DFT results

According to hybrid DFT (HSE06), cubic CaNiO3 in No. 221 (remark: doubtful) has an energy of formation of -1.48 eV/atom. According to DFT-PBEsol, monoclinic Be2P3SbSi2 in No. 5 (using the Be2Si2P3As cell parameters) has a bulk modulus of 110 GPa. According to DFT-PBEsol, rhombohedral Au5Sn in No. 155 ((0001) biaxial strain, ε_∥ = +3%, ε_⊥ = 0) (remark: doubtful: the k-mesh, or the interpolation on it, may be too coarse) has a density of states within about 0.2 eV of the Fermi level of 0.315 states/eV per atom and an energy relative to the unstrained cell of 27.99 meV/atom. At the ωB97X level, Rb5CuBiSb in R3m shows a computed band gap of 4.54 eV. According to DFT (LDA), hexagonal molybdenum in No. 194 (remark: doubtful: it includes the strain energy of another functional's geometry) has an energy relative to the bcc structure of 450.1 meV/atom. According to SevenNet-l3i5 (machine-learned potential), cubic In7Mg in No. 225 has an energy of formation of -0.01 eV/atom. According to optB86b-vdW, TiRu in Imma (remark: doubtful: it includes the strain energy of another functional's geometry) has an energy of formation of -0.51 eV/atom. As measured, TiRu (Pm-3m) has a formation enthalpy of -154 kJ/mol (by calorimetry). At the DFT (r2SCAN) level, Ba2YTaO6 in P4/mmm shows an energy of formation of -3.38 eV/atom.